DFT results

crystal, space group, case, method, remark, result, observed
Cu2CdTiTe4, I-42m, -, r²SCAN, -, calculated minimum direct band gap 0.655 eV, -
silicon(IV) oxide, P21/c, "-2.25% biaxial strain in the (100) plane, other dimensions held", HSE, -, calculated minimum direct band gap 7.487 eV; hole effective mass (harmonic mean over directions) 2.968 m_e, "unstrained SiO2 (P42/mnm): optical gap 8.75 eV (single crystal, 290 K, optical absorption threshold)"
LaCuO3, Ama2, -, optB88-vdW, -, calculated minimum direct band gap 0.893 eV, -
ordered YTa0.5Nb0.5N2O, Pm, -, HSE, -, calculated minimum direct band gap 3.548 eV; hole effective mass (harmonic mean over directions) 0.879 m_e, -
SrCd2H6, C2/m, -, LC-ωPBE, -, calculated minimum direct band gap 7.526 eV, -
KSbSeTe, R3m, -, MN12-SX, -, calculated minimum direct band gap 1.860 eV, -
C18H8N4S2, C2/m, -, HSE06+D3(BJ), -, calculated minimum direct band gap 1.704 eV, -
ordered SnPbSe0.5Te1.5, C2/m, -, WC, doubtful: the gap is so narrow that the bands may be crossed or inverted, calculated minimum direct band gap 0.044 eV, -
double perovskite NaLa2TaO6, -, +2.4% biaxial strain in the (100) plane, mTASK, -, calculated minimum direct band gap 5.478 eV, -
molybdic oxide-II, P21/m, +1.5% uniaxial strain along [100], rev-vdW-DF2, -, calculated minimum direct band gap 2.849 eV, "MoO3 (orthorhombic alpha-MoO3, Pnma): smallest direct gap 3.2 eV (nanostructure, diffuse reflectance spectroscopy)"
MgIn2Se2Te2, C2, -, rSCAN, -, calculated minimum direct band gap 1.502 eV, -
ordered Ba0.5Sr0.5Tl2Te2, P2/m, -, revM06, -, calculated minimum direct band gap 3.202 eV, -